Simulation summary

r2SCAN meta-GGA gives a neutral S antisite on the Se site (site 1 of 4) in Cd₄ZnSSe₄ in R3m, no. 160 (30-atom cell) an avg. 1NN radial relaxation around the defect (+ outward, − inward) of -0.085 angstrom and a max. displacement of host atoms of 0.108 angstrom.
PET-OMat-S (machine-learned potential) gives Gd2Te3 in Pnma a formation energy of -1.43 eV/atom.
r2SCAN meta-GGA gives a substitutional Zn impurity at the Ga site (site 3 of 3) in ordered Ga₀.₇₅Al₀.₂₅As in P2₁, no. 4 (1 in 12) a substitution energy E_sub of 0.50 eV.
r2SCAN+D3(BJ) gives a 2D sheet of BaRh₂F₁₂ in P1̄, no. 2 (1 layer) a cleavage energy Ecl of 0.22 J/m^2.
PET-MAD-S 1.6 (machine-learned potential) predicts that VGaO₂(112̄0) surface in R3̄m, no. 166 (4.1 Å film) has an E_surf of 1.52 J/m^2.
r2SCAN meta-GGA predicts that BaSrCrNbO₆ in F4̄3m, no. 216 (remark: not the ground state; doubtful) has a direction-averaged hole mass mh (harmonic mean) of 2.701 m_0.
r2SCAN meta-GGA predicts that a substitutional Nb impurity at the vanadium site in TiV₂Si₆ in C222, no. 21 (1 in 8) has an average DOS within approximately ±0.4 eV of the Fermi level of 0.340 states/eV per atom.
HSE06 hybrid DFT predicts that a substitutional Sn impurity at the Sb site (site 6 of 7) in InGa₃Al₃Sb₇ in R3m, no. 160 (1 in 28) has a calculated largest energy gap near the Fermi level of 0.729 eV and a calculated gap between the highest occupied and lowest unoccupied levels of 0.000 eV.
PET-OMat-S (machine-learned potential) gives a neutral Au-on-Ni antisite in AuNiBi2 in P-3m1 (36-atom cell, from the pure elements) a formation enthalpy of 0.13 eV.
OFR2 predicts that Sr₂Pt₄AlGe₃ in P4̄m2, no. 115 has an average DOS within approximately ±0.4 eV of the Fermi level of 0.533 states/eV per atom.
DFT (PBEsol) gives a substitutional Pd impurity at the Al site in gahnite (ZnAl₂O₄) (1 in 8) a net spin magnetisation per cell of 1 μB and a max. atomic spin moment ms of 0.524 μB.
LAK gives Re substituting for Ir in IrO2 in P42/mnm (1 in 8) an average DOS within approximately ±0.4 eV of the Fermi level of 0.392 states/eV per atom, a spin polarization near EF of 10.66 % and a max. atomic spin moment ms of 1.628 μB.
PET-OMat-S (machine-learned potential) predicts that VSn₂Se₆ in R3̄, no. 148 (remark: not the ground state; doubtful: it includes the strain energy of another functional's geometry) has a formation energy of -0.40 eV/atom.
r2SCAN+D3(BJ)-ATM predicts that Ag₂Se(010) surface in Pnma, no. 62 (4.8 Å film) has an ionisation energy of 5.79 eV.
DFT (PBEsol) predicts that MgMnSi(100) surface in P4/nmm, no. 129 (7.6 Å film) has a magnetic moment of 0.71 μB per atom.
HISS gives a thin (100)-oriented layer of HfZrSn₂S₈ (about 12 Å thick, with Se for the outermost S) an ionisation energy of 6.61 eV.
DFT (PBEsol) gives Mo substituting for V in VPd3 in Pm-3m (11.1% Mo) (remark: doubtful: the average over energy may be far from the value at the Fermi level itself, and can even change the other way) an average DOS within approximately ±0.4 eV of the Fermi level of 0.997 states/eV per atom and a spin polarization near EF of 74.43 %.
TASK gives Ca2MnO4 in Pbam a max. atomic spin moment ms of 3.207 μB. Experiment gives Ca2MnO4 (I41/acd) an ordered moment of 2.6 μB (for Mn, 1.5 K, neutron powder diffraction).
SevenNet-0+D3(BJ) (machine-learned potential) gives a substitutional Li impurity at the W site in tungstenite (WS₂) in P6₃/mmc, no. 194 (1 in 8) a substitution energy E_sub of 2.08 eV.
r2SCAN+D3(BJ)-ATM predicts that Ba₃In₂O₄S₂(101) surface in I4/mmm, no. 139 (4.2 Å film) has an E_surf of 0.89 J/m^2.
HSE06 hybrid DFT predicts that Rh substituting for Ti in geikielite (MgTiO3) in R-3 (1 in 8) (remark: doubtful: it includes the strain energy of another functional's geometry) has a substitution energy E_sub of 8.11 eV.
DFT-LDA gives Li₄SeO₅(001) surface in C2/c, no. 15 (3.9 Å film) (remark: doubtful: it includes the strain energy of another functional's geometry) an E_surf of 0.96 J/m^2.
HSE06 hybrid DFT gives a neutral Rh antisite on the Ni site (next to 4 Nb, 2 Ni and 6 Rh) in Nb₂Rh₃Ni₃ in Pmmm, no. 47 (32-atom cell) an average DOS within approximately ±0.4 eV of the Fermi level of 0.438 states/eV per atom.
MACE-MPA-0 (machine-learned potential) gives Zr₂Sn(100) surface in P4/nmm, no. 129 (10.2 Å film) an E_surf of 1.44 J/m^2.
HSE06 hybrid DFT gives the (10-11) surface of Ag2Cu3 in R-3m (7.0 Å film) (remark: doubtful) an average DOS within approximately ±0.2 eV of the Fermi level of 0.202 states/eV per atom.
BLYP predicts that the (001) surface of TaTi2O6 in P42/mnm (17.9 Å film) (remark: doubtful: it includes the strain energy of another functional's geometry) has an E_surf of 0.91 J/m^2.
HSE12+SOC gives a (100) film of Sr2ZnPAs (about 14 Å thick (on the ordered crystal's own axes)) an electron affinity χ of 2.23 eV.
r2SCAN meta-GGA gives a substitutional As impurity at the Te site (site 1 of 2) in LaYCu₂O₂Te₂ in P4mm, no. 99 (1 in 8) a substitution energy E_sub of 0.53 eV.
r2SCAN meta-GGA gives Zr₃Se(100) surface in I4̄, no. 82 (11.0 Å film) a ⟨dNN⟩ of 2.761 angstrom, a z_max − z_min of the slab's atomic positions of 10.29 angstrom and a closest atom–atom distance of 2.661 angstrom.
vdW-DF gives CaRuAsF in P4/nmm, no. 129 (remark: doubtful: it includes the strain energy of another functional's geometry) a formation energy of -1.93 eV/atom.
r2SCAN meta-GGA predicts that SnSi₆ in C2/m, no. 12 has a lattice parameter along the a axis of 17.26 angstrom, a lattice parameter b of 3.955 angstrom and a lattice constant c of 9.705 angstrom.
DFT (PBEsol) gives a neutral Cd vacancy (next to 4 Te) in Cd₆STe₅ in C222, no. 21 (24-atom cell, from the pure elements) (remark: doubtful: it relaxed to a cell whose proportions differ from the given one's by over 8%) a formation enthalpy of 2.52 eV.